DFT results

compound  symmetry  case  theory  calculated minimum direct band gap [eV]  experimental value
ordered Mg$_{0.5}$Zn$_{0.5}$O  P3m1, #156  +1.5% equibiaxial strain in (0001)  GGA-PBE  1.739  Mg0.5Zn0.5O (alloy, P63mc): band gap = 4.5 eV (film)
ordered W$_{0.5}$Mo$_{0.5}$O$_{2}$  P-6m2, #187  -2% equibiaxial strain in (0001)  GW (G₀W₀@PBE)  2.236  -
InB5Al2N8  I-4m2  -  HSE06@PBE  4.422  -
MoO3  Pna21  -  DFT-LDA  1.574  MoO3 (orthorhombic alpha-MoO3, Pnma): smallest direct gap = 3.2 eV (nanostructure, diffuse reflectance spectroscopy)